Cs<sub>2</sub>MgSn<sub>3</sub>Se<sub>8</sub> (P2<sub>1</sub>2<sub>1</sub>2<sub>1</sub>) by r²SCANh → calculated band gap 2.40 eV; vs experiment: band gap = 1.92 eV (orthorhombic)
Zn<sub>3</sub>In<sub>2</sub>S<sub>6</sub> (P3m1), on the r2SCAN+rVV10 structure by DD-r²SCANH with spin-orbit coupling → calculated band gap 0.97 eV; vs experiment: band gap = 2.8 eV (optical absorption)
Ca3Fe2Si3O12 (Ia-3d) by HSEsol → calculated band gap 3.97 eV
Zn<sub>2</sub>MoO<sub>4</sub>(TeO<sub>3</sub>) (P2<sub>1</sub>), on the r2SCAN structure by B3LYP → calculated band gap 5.15 eV
rocksalt lead telluride, on the r2SCAN+rVV10 structure by G₀W₀@HSE06 → calculated band gap 1.29 eV; vs experiment: band gap = 0.3 eV (approximate)
sodium indate (NaInO<sub>2</sub>) (R-3m), on the r2SCAN structure by DD-RSH-CAM with spin-orbit coupling → calculated band gap 5.10 eV; vs experiment: band gap = 3.9 eV (powder)
Ba<sub>3</sub>ThSe<sub>7</sub> (Imm2) by DFT (PBEsol) → calculated band gap 0.76 eV
ZnIn2Te4 (I-4), on the r2SCAN+rVV10 structure by G₀W₀@HSE06 → calculated band gap 2.06 eV; vs experiment: band gap = 1.4 eV (roughly, a direct gap, at an unstated temperature, by optical absorption)